Computed values

Compound  Symmetry  experimental value  Theory  Result
BiReO4(OH)2  P1  -  r2SCAN shifted to the HSE06 gap+SOC  index of refraction at 589 nm approximately perpendicular to the bc-plane 2.24; refractive index for 589 nm light polarised at an angle of 28° to the b-axis 2.42; principal index of refraction at λ = 589 nm with vibration direction 55° from c 2.54
Br2Cs2I4Th  C2/m  -  r2SCAN+rVV10 shifted to the HSE06 gap  principal index of refraction at λ = 589 nm with vibration direction 47° from c 1.97; refractive index at 589 nm for light polarized at 41° to a 2.02; refractive index along the b axis at 589 nm 2.04
Li4Y3BiSe8  R-3m  -  r2SCAN shifted to the HSE06 gap+SOC  n⊥c (λ = 589 nm) 3.05; nc(589 nm) 2.87
NiO6Pd2Se  C2/c  -  r2SCAN+U shifted to the HSE06 gap  principal index of refraction at λ = 589 nm with vibration direction 24° from c 4.62; refractive index along the b axis at 589 nm 3.61; refractive index at 589 nm for light polarized at 40° to a 3.55
SrBiCuSe3  P21/m  -  r2SCAN+rVV10 shifted to the HSE06 gap  refractive index at 589 nm for light polarized at 21° to a 3.23; refractive index along the b axis at 589 nm 3.35; principal index of refraction at λ = 589 nm with vibration direction 34° from c 3.47
Al2Cl8InRb  R-3  -  r2SCAN+rVV10 shifted to the HSE06 gap  n⊥c (λ = 589 nm) 1.75; nc(589 nm) 1.74
lanthanum borate  Pnma  refractive index = 1.856 (at 589 nm, middle principal value), refractive index = 1.8 (powder, at 589 nm, least principal value, grain immersion in white light)  r2SCAN shifted to the HSE06 gap  refractive index at 589 nm for light polarized along a 1.80; refractive index along the b axis at 589 nm 1.87; nc(589 nm) 1.88
barium manganese carbonate  R-3  -  r2SCAN+U shifted to the HSE06 gap  n⊥c (λ = 589 nm) 1.77; nc(589 nm) 1.59
Ag8SiTe6  Pmn2_1  -  r2SCAN+rVV10 shifted to the HSE06 gap  refractive index at 589 nm for light polarized along a 3.74; refractive index along the b axis at 589 nm 3.71; nc(589 nm) 3.83
Cu3PdBr8  C2/m  -  r2SCAN+rVV10 shifted to the HSE06 gap  index of refraction at 589 nm approximately perpendicular to the bc-plane 2.02; principal index of refraction at λ = 589 nm with vibration direction 3° from c 3.04; refractive index along the b axis at 589 nm 3.60
Na4AlV3O8  C2/m  -  r2SCAN+U shifted to the HSE06 gap  index of refraction at 589 nm almost perpendicular to the ab-plane 1.81; refractive index at 589 nm for light polarized at 8° to a 1.96; refractive index along the b axis at 589 nm 2.17
CaCl2H2Rb2  I4/mmm  -  r2SCAN+rVV10 shifted to the HSE06 gap  n⊥c (λ = 589 nm) 1.65; nc(589 nm) 1.67
Sr2YNi2AlO7  Ima2  -  r2SCAN+U shifted to the HSE06 gap  refractive index at 589 nm for light polarized along a 1.92; refractive index along the b axis at 589 nm 1.98; nc(589 nm) 1.96
CaI6K2Mn  R-3  -  r2SCAN+U+rVV10 shifted to the HSE06 gap  n⊥c (λ = 589 nm) 1.99; nc(589 nm) 1.98
Br6NaRbTe  P312  -  r2SCAN shifted to the HSE06 gap+SOC  n⊥c (λ = 589 nm) 2.24; nc(589 nm) 2.23
Er7C2NI12  P-1  -  r2SCAN+rVV10 shifted to the HSE06 gap  refractive index for 589 nm light polarised at an angle of 37° to the b-axis 2.38; principal index of refraction at λ = 589 nm with vibration direction 26° from c 2.41; refractive index at 589 nm for light polarized at 18° to a 2.49